Computed values

| Crystal | Symmetry | Case | Method | Remark | Result | experiment |
|---|---|---|---|---|---|---|
| Ba2ScTaO6 | P4/mmm | -1.2% biaxial strain in the (001) plane | DFT-PBE | - | E_strained − E_unstrained 4.749 meV/atom; ⟨σ_∥⟩ (tension positive) -4.279 GPa | - |
| Y2Te2S | R-3m, No. 166 | - | PBE+D3(BJ) | - | wavenumber of the lowest-lying optical phonon at the Brillouin zone centre (negative if imaginary) 53.05 1/cm | - |
| Ag2CuSn | Pmm2 | +1% uniaxial strain along [001] | DFT (LDA) | - | calculated band gap E_g 0.00 eV | - |
| B3 silver(I) chloride | - | - | GW (G0W0@PBE) | - | calculated direct band gap 2.816 eV | AgCl (Fm-3m): smallest direct gap 5.15 eV |
| TaNb2Ru9 | Cmmm | - | DFT-r2SCAN | - | ΔE_f -0.17 eV atom⁻¹ | - |
| hafnium orthosilicate | Cmmm, No. 65 | - | DFT-HSE06 | - | calculated band gap E_g 3.44 eV | HfSiO4 (amorphous): band gap 6.0 eV |
| Ag3CuNi2Sn2 intermetallic | Pm, No. 6 | biaxially strained by +2% in the (001) plane | DFT-r2SCAN | - | V/N 16.1 Å³ per atom | - |
| MgTaSc2 | Pmm2 | at 8 GPa | DFT-PBE | doubtful: the average over energy may be far from the value at the Fermi level itself, and can even change the other way | N(E) within ~0.2 eV of E_F 1.173 states/eV per atom | - |
| VAl intermetallic | P-6m2, No. 187 | biaxially strained by +4.5% in the (0001) plane, cell otherwise fixed | DFT-PBEsol | - | average nearest-neighbor distance ⟨d_NN⟩ 2.739 angstrom; min. Al–1NN distance 2.739 angstrom; longest center-to-vertex distance in the Al coordination polyhedron 2.855 angstrom | - |
| Au5Cu3Sn8 intermetallic | C2/m, No. 12 | - | MACE-MPA-0 (machine-learned potential) | - | V/N 22.1 Å³ per atom | - |
| Au5HI4 | I4/mmm, No. 139 | - | rVV10 | doubtful: the cell is unstable against strain in DFT | elastic stiffness coefficient c11 15.79 GPa; elastic stiffness coefficient c12 18.42 GPa; elastic stiffness coefficient c13 21.33 GPa; elastic stiffness coefficient c33 65.23 GPa; elastic stiffness coefficient c44 -8.23 GPa | - |
| CdZn4SSe4 | Imm2, No. 44 | +3.6% shear deformation between [001] and [100] | PBE0@PBE | - | calculated band gap E_g 2.78 eV | - |
| zinc silicon nitride | P3m1, No. 156 | - | GW (G0W0@PBE) | - | calculated direct band gap 1.749 eV | - |
| Ag | Fm-3m | - | DFT (LDA) | - | V/N 16.0 Å³ per atom | volume 17.05 Å³/atom (293 K, diffraction) |
| GdCr4Ga2 intermetallic | P42/mnm, No. 136 | - | PBE+U | - | lattice parameter along the a axis 7.327 angstrom; lattice parameter c 4.208 angstrom | - |
| lithium bismuth vanadium oxide (LiBiV4O12) | P-1, No. 2 | - | DFT-r2SCAN | - | lattice parameter along the a axis 5.016 angstrom; b 6.922 angstrom; lattice parameter c 7.100 angstrom; D_calc 4.758 g/cc; average nearest-neighbor distance ⟨d_NN⟩ 1.780 angstrom; min. Li–1NN distance 2.202 angstrom | - |
| gallium yttrium phosphide (GaYP2) | P3m1, No. 156 | - | DFT (LDA) | - | calculated direct band gap 0.830 eV | - |
| indium aluminum phosphide (InAl5P6) | Pmm2, No. 25 | - | PET-MAD-S 1.6 (machine-learned potential) | - | Hill-averaged shear modulus G_H 43.75 GPa; aggregate Young's modulus Y (VRH) 110.3 GPa; Poisson's ratio from the Hill-averaged bulk and shear moduli 0.261; calculated Vickers hardness (empirical relation) 6.606 GPa; longitudinal sound speed in the polycrystalline material 6.915 km s⁻¹; v_t (polycrystal) 3.933 km s⁻¹ | - |
| GeSe | - | sheet, +1.2% uniaxial strain along a shortest lattice vector | DFT (LDA) | - | E_strained − E_unstrained 0.774 meV/atom; uniaxial stress as force per unit width (positive for tension) 0.524 N/m | - |
| Ga4TeSe2S | P3m1, No. 156 | - | PBE+D3(BJ) | - | directionally averaged hole effective mass (harmonic mean) 0.270 mₑ; Hill-averaged shear modulus G_H 18.91 GPa; aggregate Young's modulus Y (VRH) 46.99 GPa; elastic stiffness coefficient c11 88.40 GPa; elastic stiffness coefficient c12 22.67 GPa | - |
| MoCrGe2S2 | P2/m | +3% biaxial strain in the (001) plane | DFT-PBEsol | - | longest center-to-vertex distance in the S coordination polyhedron 2.328 angstrom; out-of-plane strain normal to (001) -3.557 % | - |
| PbTiO2S | Pmm2, No. 25 | - | DFT-r2SCAN | - | calculated band gap E_g 0.92 eV | - |
| PbRuPAs | P3m1, No. 156 | - | DFT-r2SCAN | - | N(E) within ~0.2 eV of E_F 0.562 states/eV per atom; Fermi-surface average of v_F 5.095 10⁵ m/s | - |
| HfZrS2Se2 | - | 2D form, in-plane strain: +2%, biaxial | revPBE | - | electron affinity χ 5.09 eV | - |
| BaCdC2O6 | R-3m, No. 166 | - | DFT-PBEsol | - | bulk modulus B 73 GPa | - |
| BaMnSb2 | I4/mmm | +2% biaxial strain in the (001) plane | MACE-MPA-0 (machine-learned potential) | - | E_strained − E_unstrained 4.470 meV/atom; ⟨σ_∥⟩ (tension positive) 1.126 GPa | - |
| MoCrBi4 intermetallic | C2, No. 5 | uniaxially strained by +2% along [001] | DFT-PBEsol | - | longest center-to-vertex distance in the Mo coordination polyhedron 2.831 angstrom; mean lateral strain ε_lat -0.581 % | - |
| tin lead germanide (SnPbGe2) | R3m, No. 160 | - | revPBE | - | N(E) within ~0.2 eV of E_F 0.109 states/eV per atom | - |
| CsFeTa2O7 | Pmc21 | - | DFT-r2SCAN | - | magnetic moment 0.00 μB per atom | - |
| WMoS4 | P-6m2 | -2% biaxial strain in the (0001) plane | DFT (LDA) | without LO-TO splitting | highest optical phonon frequency at Γ 480 1/cm | - |
| Hf3VCN3 | Amm2, No. 38 | - | MACE-MPA-0 (machine-learned potential) | - | Hill-averaged shear modulus G_H 142.4 GPa; aggregate Young's modulus Y (VRH) 359.3 GPa; Poisson's ratio from the Hill-averaged bulk and shear moduli 0.262; longitudinal sound speed in the polycrystalline material 6.096 km s⁻¹; v_t (polycrystal) 3.463 km s⁻¹; Debye temperature from elastic constants 512.4 K | - |
| Mo4Se5Te3 | P3m1, No. 156 | - | PET-MAD-S 1.6+D3(BJ) (machine-learned potential) | without LO-TO splitting | highest optical phonon frequency at Γ 344 1/cm | - |